calcium dichloride in Pnma, No. 62; PBE; volume: 27 A^3/atom; vs observed: CaCl2 (Pnnm): volume = 28.09 Å³/atom (diffraction)
Cs3Lu2Cl9 in R3m; r²SCAN+rVV10; volume: 31 A^3/atom
monocalcium ferrite in I-4, No. 82; PBE; volume: 15 A^3/atom
GdOs3B in P63/mmc, No. 194; r²SCAN; volume: 15 A^3/atom
europous sulfate in I-42m, No. 121; r²SCAN+rVV10; volume: 14 A^3/atom
EuPtAl in Pnma, No. 62; r²SCAN; volume: 21 A^3/atom
TbAuGe2 in Immm, No. 71; r²SCAN; volume: 21 A^3/atom
Zr4Al3 in P6/mmm, no spin; r²SCAN; volume: 20 A^3/atom